Simulation summary

Task: estimate the PBE0@PBE result for tetragonal Al2YLaO6 [I-42m] ((100) in-plane biaxial strain of +1%).
Answer: calculated minimum direct energy gap 6.083 eV

Q: What does GW (G0W0 from PBE) give for orthorhombic SnGeSi2O8 [Cmm2] ((001) in-plane biaxial strain of -3%)?
A: The calculated minimum direct energy gap is 5.237 eV.

Q: What does r2SCAN+rVV10 give for Ga2Al2B3As7 [I-4m2]?
A: The calculated minimum direct energy gap is 0.888 eV.

Q: What does PBEsol give for tetragonal ZrSiO4 [P-4m2]?
A: The calculated minimum direct energy gap is 2.301 eV.

Q: What does PBEsol give for GaAl3O6 [Cm]?
A: The calculated minimum direct energy gap is 3.561 eV.
As measured, GaAl3O6 (alloy, R-3c) has a band gap of 7.88 eV (film, XPS energy-loss onset).

Task: estimate the PBE result for tetragonal ScTlF4 [P4/mmm] (+1% uniaxial strain parallel to [001]).
Answer: calculated minimum direct energy gap 4.494 eV

Q: What does HSE06 give for InAl3P2As2 [P3m1] (on the lattice of GaAl3P2As2)?
A: The calculated minimum direct energy gap is 1.798 eV.

Q: What does HSE06 give for tetragonal BiMnCs [P4/nmm]?
A: The calculated minimum direct energy gap is 1.169 eV and the largest atomic spin magnetic moment is 4.430 Bohr magnetons.
Experimentally, it has an ordered moment of 4.33 μB (for Mn, at 8.5 K, by neutron diffraction, on a powder).

Q: What does GFN1-xTB (tight binding) give for monoclinic W4SSe6Te [Cm] ((100) in-plane biaxial strain of -0.75%)?
A: The calculated minimum direct energy gap is 1.364 eV.

Q: What does r²SCAN give for rhombohedral In7P2As5 [R3m]?
A: The calculated minimum direct energy gap is 0.287 eV.

Task: estimate the PBEsol result for ZrSiC2 [R3m] (+0.75% uniaxial strain along [0001]).
Answer: calculated minimum direct energy gap 0.949 eV

Q: What does HSE06+D3(BJ) give for monoclinic Sn5MgO6 [Cm] (uniaxial [010] strain of +2.4%, laterally clamped)?
A: The calculated minimum direct energy gap is 2.481 eV.